Simulation summary

At the MN15-L level, rutile VO<sub>2</sub> shows a net magnetization of 0.33 μB/atom. At the r2SCAN level, ReAu<sub>3</sub>Cu (C2/c) (keeping the MnAu<sub>3</sub>Cu lattice) shows a net magnetization of 0.46 μB/atom. According to PBEsol, Co3Ni2 (R-3m) has a net magnetization of 1.21 μB/atom. Measurements on Co0.6Ni0.4 (alloy, Fm-3m) find a saturation moment per atom of 1.33 μB. According to HSEsol, Ru<sub>3</sub>Co<sub>2</sub> (I4/mmm) (uniaxially strained by -1.2% along [001]) (remark: doubtful) has a net magnetization of 1.17 μB/atom. According to PBEsol, NiCu (P3m1) (at 2 gigapascals) has a net magnetization of 0.20 μB/atom. At the r2SCAN level, TiMoTaO<sub>6</sub> (P-31c) (+3% [11-20] uniaxial strain, lateral dimensions fixed) shows a net magnetization of 0.33 μB/atom. At the PBEsol level, zircon-type GdVO<sub>4</sub> (under biaxial strain of +0.75% in the (100) plane) shows a net magnetization of 1.17 μB/atom. At the SOGGA level, CoPt4Fe3 (I4/mmm) (remark: not the ground state; doubtful: the cells may be in different spin or electronic states, so their differences needn't come from the stated change) shows a net magnetization of 1.06 μB/atom. At the PBEsol+U+SOC level, PrNiO2 (P4/mmm) shows a net magnetization of 0.46 μB/atom. At the LDA level, CrAs<sub>2</sub> (Pnnm) (↑↑↓↓) shows a net magnetization of 0.00 μB/atom. According to LDA, Fe<sub>4</sub>PtPd (F-43m) (uniaxially strained by -1% along [001]) has a net magnetization of 1.59 μB/atom. According to r2SCAN, full-Heusler MnCo<sub>2</sub>Ge (under biaxial strain of +3% in the (001) plane) has a net magnetization of 1.26 μB/atom. In the lab, unstrained MnCo2Ge (L21 Heusler, Fm-3m) shows a saturation moment per atom of 1.246 μB (5 K, SQUID magnetometry). At the HSE06 level, CuZn<sub>2</sub>P<sub>2</sub>O<sub>8</sub> (P-1) shows a net magnetization of 0.08 μB/atom. According to PBEsol, USn3 (P4/mmm) (+4.5% biaxial strain in the (110) plane) has a net magnetization of 0.00 μB/atom. At the rMS-RPBEl level, SrVNiAs2 (I-4m2) shows a net magnetization of 0.23 μB/atom. According to AM05, ZrCr2AlC2 (P63/mmc) has a net magnetization of 0.48 μB/atom. According to vdW-DF2, Co<sub>3</sub>PdPt<sub>2</sub> (Amm2) ((010)-layered antiferromagnetic order) has a net magnetization of 0.00 μB/atom. At the r2SCAN level, BaSrCo<sub>4</sub>O<sub>8</sub> (P-3) (uniaxially strained by -1.5% along [0001]) shows a net magnetization of 0.00 μB/atom. According to HSE06, HoCo3Cu2 (P6/mmm, no. 191) has a net magnetization of 1.42 μB/atom. According to HSEsol, VTe<sub>2</sub> (P-6m2) has a net magnetization of 0.33 μB/atom. According to TASK, CoNi<sub>2</sub>Sn (P4/mmm) has a net magnetization of 0.53 μB/atom. At the PBEsol level, CoSiPt<sub>4</sub> (Cmmm) shows a net magnetization of 0.33 μB/atom. At the HSE06 level, Ti<sub>2</sub>TaV<sub>3</sub>C<sub>4</sub> (P-3m1) (at 16 gigapascals) shows a net magnetization of 0.24 μB/atom. According to WC, FePt<sub>3</sub> (P4/mmm) (remark: not the ground state) has a net magnetization of 0.88 μB/atom. As measured, Fe0.25Pt0.75 (alloy, Fm-3m) has a saturation moment per atom of 0.94 μB (4.2 K, magnetization). At the r2SCAN level, CrTiSiC<sub>3</sub> (P3m1) (keeping the WTiSiC<sub>3</sub> lattice) shows a net magnetization of 0.33 μB/atom. According to PBEsol+SOC, GdNiSi (I4<sub>1</sub>md) has a net magnetization of 2.37 μB/atom. At the r2SCAN level, NaNdO2 (R-3m) (at 6 GPa) shows a net magnetization of 0.75 μB/atom. At the WC level, CrNi<sub>5</sub> (P4/mmm) shows a net magnetization of 0.35 μB/atom. According to PBEsol, Fe<sub>4</sub>CoPd<sub>2</sub>Ni (I4/mmm) (under biaxial strain of +1.2% in the (001) plane) has a net magnetization of 1.74 μB/atom. At the LDA level, ScPtCo<sub>2</sub> (P4/mmm) (up-down-up-down spin configuration) shows a net magnetization of 0.00 μB/atom. According to r2SCAN, Fe<sub>2</sub>Ga<sub>3</sub> (P-3m1) has a net magnetization of 0.89 μB/atom. At the optB86b-vdW level, Hf<sub>2</sub>TaMn<sub>3</sub> (R-3m) shows a net magnetization of 0.31 μB/atom.